Computed values

ZrTiV<sub>2</sub>N<sub>4</sub> (P2/m, No. 10), biaxially strained by +2.4% in the (001) plane
functional: PBEsol
remark: doubtful
density of states within about 0.2 eV of the Fermi level: 0.572 states/eV per atom

VAlO<sub>3</sub> (R-3, No. 148), biaxially strained by -1.5% in the (0001) plane
functional: LAK
remark: doubtful: the average over energy may be far from the value at the Fermi level itself, and can even change the other way
density of states within about 0.2 eV of the Fermi level: 0.121 states/eV per atom

Ru<sub>2</sub>PtNi (P3m1, No. 156), -1.5% (0001) biaxial strain, out-of-plane dimension fixed
functional: optB88-vdW
remark: doubtful: the k-mesh, or the interpolation on it, may be too coarse
density of states within about 0.2 eV of the Fermi level: 1.314 states/eV per atom

AuIn<sub>2</sub> (Fm-3m, No. 225), biaxially strained by +1% in the (001) plane
functional: PBEsol+D3(BJ)
density of states within about 0.2 eV of the Fermi level: 0.337 states/eV per atom
mean Fermi velocity: 11.48 10⁵ m/s
energy relative to the unstrained cell: 1.647 meV/atom
mean in-plane stress, positive in tension: 1.180 GPa

Fe<sub>2</sub>CoPd (P4/mmm, No. 123), -4.5% (001) biaxial strain, out-of-plane dimension fixed
functional: r2SCAN
density of states within about 0.2 eV of the Fermi level: 0.459 states/eV per atom
mean Fermi velocity: 5.097 10⁵ m/s
spin polarisation near the Fermi level: -45.86 %
largest spin moment on one atom: 3.044 μB

rock-salt thulium phosphide
functional: PBEsol
remark: not the ground state
density of states within about 0.2 eV of the Fermi level: 4.438 states/eV per atom
mean Fermi velocity: 0.800 10⁵ m/s
spin polarisation near the Fermi level: -89.21 %
largest spin moment on one atom: 1.543 μB

Ag<sub>6</sub>InSn (P4/mmm, No. 123), biaxially strained by +3% in the (001) plane
functional: PBE
density of states within about 0.2 eV of the Fermi level: 0.293 states/eV per atom

Cd<sub>2</sub>Sn<sub>2</sub>S<sub>3</sub>Te (P3m1, No. 156), in the Cd<sub>2</sub>Zn<sub>2</sub>S<sub>3</sub>Te lattice
functional: PBE+D3(BJ)
density of states within about 0.2 eV of the Fermi level: 0.402 states/eV per atom

B1 hafnium nitride
functional: r2SCAN
density of states within about 0.2 eV of the Fermi level: 0.298 states/eV per atom
mean Fermi velocity: 11.13 10⁵ m/s

CoCuGe<sub>2</sub> (Pmn2<sub>1</sub>, No. 31), biaxially strained by +0.5% in the (100) plane
functional: PW91
density of states within about 0.2 eV of the Fermi level: 0.394 states/eV per atom

TaPtS4, sheet
functional: PBE
density of states within about 0.2 eV of the Fermi level: 0.552 states/eV per atom

SrAl<sub>2</sub>Si<sub>2</sub> (P-3m1, No. 164), -1% uniaxial strain parallel to [0001]
functional: PW91
density of states within about 0.2 eV of the Fermi level: 0.139 states/eV per atom

MgIr2Al (Fm-3m)
functional: PBE
density of states within about 0.2 eV of the Fermi level: 0.278 states/eV per atom
mean Fermi velocity: 9.484 10⁵ m/s

KCeCo<sub>2</sub>O<sub>6</sub> (P4/mmm, No. 123)
functional: PBEsol
density of states within about 0.2 eV of the Fermi level: 0.463 states/eV per atom
spin polarisation near the Fermi level: -51.21 %
largest spin moment on one atom: 1.331 μB

NbMo<sub>3</sub>N<sub>4</sub> (P-6m2, No. 187), +2% (10-10) biaxial strain, out-of-plane dimension fixed
functional: PBE
density of states within about 0.2 eV of the Fermi level: 0.366 states/eV per atom

CSi<sub>3</sub> (Pmma, No. 51)
functional: PBE
density of states within about 0.2 eV of the Fermi level: 0.149 states/eV per atom

CrMoN<sub>2</sub> (Pmm2, No. 25)
functional: r2SCAN+rVV10
density of states within about 0.2 eV of the Fermi level: 0.625 states/eV per atom
mean Fermi velocity: 3.525 10⁵ m/s

CoRu (Cmme)
functional: PBEsol
density of states within about 0.2 eV of the Fermi level: 1.591 states/eV per atom
mean Fermi velocity: 3.025 10⁵ m/s
spin polarisation near the Fermi level: -30.24 %
largest spin moment on one atom: 1.813 μB

SnBi (Cmce), -2.25% uniaxial strain along [010]
functional: revTPSS
density of states within about 0.2 eV of the Fermi level: 0.541 states/eV per atom

Zr<sub>2</sub>N (P4<sub>2</sub>/mnm, No. 136), +3.6% uniaxial strain parallel to [001]
functional: AM05
density of states within about 0.2 eV of the Fermi level: 0.533 states/eV per atom

AgCu<sub>2</sub>Sn (Amm2, No. 38), +2% (100) biaxial strain, out-of-plane dimension fixed
functional: LDA
density of states within about 0.2 eV of the Fermi level: 0.266 states/eV per atom

CaCuP (P6<sub>3</sub>/mmc, No. 194), +1.5% uniaxial strain parallel to [0001]
functional: revTPSS
density of states within about 0.2 eV of the Fermi level: 0.177 states/eV per atom

WHfS<sub>2</sub>Se<sub>2</sub> (P3m1, No. 156)
functional: vdW-DF-cx
density of states within about 0.2 eV of the Fermi level: 0.174 states/eV per atom

InBP<sub>2</sub> (P-3m1, No. 164)
functional: LDA
density of states within about 0.2 eV of the Fermi level: 0.361 states/eV per atom

Ta2Nb4C3 (C2/m), C2/m order with 39% unlike pairs
functional: r2SCAN
density of states within about 0.2 eV of the Fermi level: 0.242 states/eV per atom
energy relative to the C2/m order with 50% unlike pairs: 0.108 meV/atom

Au<sub>4</sub>InAs (F-43m, No. 216)
functional: rSCAN
remark: doubtful
density of states within about 0.2 eV of the Fermi level: 0.352 states/eV per atom

PtNiSi2 (Pmc21), +3.6% uniaxial strain along [010]
functional: SCAN
density of states within about 0.2 eV of the Fermi level: 0.279 states/eV per atom

HfNbCSi (R3m, No. 160)
functional: PBE
density of states within about 0.2 eV of the Fermi level: 0.702 states/eV per atom
mean Fermi velocity: 3.421 10⁵ m/s

Ag<sub>3</sub>Pt<sub>3</sub>Si<sub>2</sub> (Pmmm, No. 47), in the Pd<sub>3</sub>Pt<sub>3</sub>Si<sub>2</sub> lattice
functional: PBEsol
density of states within about 0.2 eV of the Fermi level: 0.439 states/eV per atom

MoPt2-type VPt2 (Immm)
functional: SCAN
density of states within about 0.2 eV of the Fermi level: 0.626 states/eV per atom
mean Fermi velocity: 5.062 10⁵ m/s

ScCu<sub>2</sub> (I4/mmm, No. 139), at p = 15 GPa
functional: PBEsol
density of states within about 0.2 eV of the Fermi level: 0.361 states/eV per atom
mean Fermi velocity: 5.191 10⁵ m/s
melting point: 1533 K
experiment: ScCu2 (I4/mmm) at ambient pressure: melting point = 1263 K

ordered PtSi<sub>0.75</sub>Ge<sub>0.25</sub> (Pm, No. 6), biaxially strained by +1.5% in the (001) plane
functional: r2SCAN
density of states within about 0.2 eV of the Fermi level: 0.233 states/eV per atom
energy relative to the unstrained cell: 5.465 meV/atom
mean in-plane stress, positive in tension: 3.728 GPa